Computed values

crystal	space group	case	measured	method	average volume per atom [Å³/atom]
tetragonal Ca₃AlN₃	P4/mmm	+2% uniaxial strain parallel to [001]	-	WC	16
wurtzite ZnTe	P63mc	+1.5% biaxial strain in the (10-10) plane	unstrained ZnTe (P63mc): volume = 27.59 Å³/atom (diffraction)	PBEsol	28